Computed values

formula, symmetry, system, experimental value, theory, remark, V/N [A^3/atom]
Cu2SiS4, I-42m, -, -, SOGGA, -, 17.8
BiScO3, R3c, -, BiScO3 (C2): volume = 13.73 Å³/atom (diffraction), MACE-MPA-0 (machine-learned potential), -, 14.2
Eu4Pd5P5, Cmcm, -, -, PBE+U, -, 20.2
B2 LaSb, -, -, LaSb (Fm-3m): volume = 34.17 Å³/atom (diffraction), PBEsol, -, 29.7
Zr3S2Se2Te2, P3m1, "P3m1-ordered, unlike-pair fraction 26%", -, rev-vdW-DF2, -, 26.5
antiperovskite Co4N, -, at a pressure of 16 GPa, -, r2SCAN, -, 9.6
C5H12Cl2N4OZn, P-1, at 1.5 GPa, "C5H12Cl2N4OZn (P-1) at ambient pressure: volume = 11.14 Å³/atom (100 K, diffraction)", HSE06+D3(BJ), -, 9.5
Au3Ni5, I-4m2, -, -, r2SCAN, doubtful, 13.2
In4GaAsSb4, Imm2, -, -, PBEsol, -, 32.1
C4H10N12O8, C2/c, at a pressure of 6 GPa, "C4H10N12O8 (C2/c) at ambient pressure: volume = 10.27 Å³/atom (296 K, diffraction)", r2SCAN+D4, -, 8.0
Na2LiSbTe4, I-4, -, -, SevenNet-l3i5 (machine-learned potential), -, 34.0
Co4Ni3Cu, P2/m, -, -, PBEsol, -, 10.5